Simulation summary

Calculations on orthorhombic Pb3BaO4 (Cmmm) with PBEsol+D3(BJ) (remark: doubtful: the gap is so narrow that the bands may be inverted) yield a CBM effective mass of 0.11 m_e.

Calculations on orthorhombic CoIr2Nb (Amm2) with PBEsol yield a bulk modulus B0 of 315 GPa.

With LDA, we obtain for monoclinic Al6As5Sb (Pm) a calculated E_gap of 0.82 eV.

With r²SCAN, we obtain for HfCr4Zn3 (P4/mmm) (remark: not the ground state) an enthalpy of formation of 0.17 eV/atom.

Calculations on monoclinic C12H30I4N2 (C2/m) with PBEsol (remark: without LO-TO splitting) yield an ω_max(Γ) of 3081 1/cm. Measurements on it find a highest zone-centre phonon of 3011 cm⁻¹ (ATR infrared).

Calculations on cubic magnesium orthogermanate (Fd-3m) with PBEsol yield a bulk modulus B0 of 171 GPa. As measured, Mg2GeO4 (Fd-3m) has a bulk modulus of 179 GPa (spinel, single crystal, 298 K, adiabatic).

Calculations on tetragonal Ni2Ir2GeSi (P4mm) with LDA yield a density of states within about 0.2 eV of the Fermi energy of 0.846 states/eV per atom.

With PET-OMAD-S (machine-learned potential), we obtain for tetragonal PdHf2As4 (P-4m2) (strained +1.5% in shear between [110] and [001]) a strain energy per atom of 0.778 meV per atom and a τ of 0.914 GPa.